crystal  symmetry  system  functional  remark  top zone-centre optical mode [cm-1]  experiment
Ta2AlC MAX phase  -  (11-20)-plane biaxial strain: -1%  DFT (r2SCAN)  without LO-TO splitting  684  -
Ta2NbVS8  Pmm2  -  r2SCAN+D3(BJ)  without LO-TO splitting  404  -
2H-MoTe2  -  -  r2SCAN+rVV10  without LO-TO splitting  292  highest zone-centre phonon = 290 cm⁻¹ (micro-Raman)
V6PtCd  Pm-3  -  DFT (PBEsol)  without LO-TO splitting  309  -
WRuNi2  P4/mmm  -  HISS  without LO-TO splitting  271  -
Sc2CS  I-42d  -  PET-OMat-S+D3(BJ) (machine-learned potential)  without LO-TO splitting  635  -
MgCdSn2Bi4  I-4  -  DFT (PBEsol)  without LO-TO splitting  229  -
ordered Ge0.375Si0.625  I-42m  -  SevenNet-0 (machine-learned potential)  without LO-TO splitting  375  -
CaRhNiGe2  I-4m2  -  hybrid DFT (HSE06)  without LO-TO splitting  266  -
TaRhCo  P63/mmc  -  PET-OMat-S (machine-learned potential)  without LO-TO splitting  264  -
MgZn3Se3Te  P3m1  -  WC  without LO-TO splitting  303  -
B3Al2P2Sb3  R3m  -  DFT (r2SCAN)  without LO-TO splitting  674  -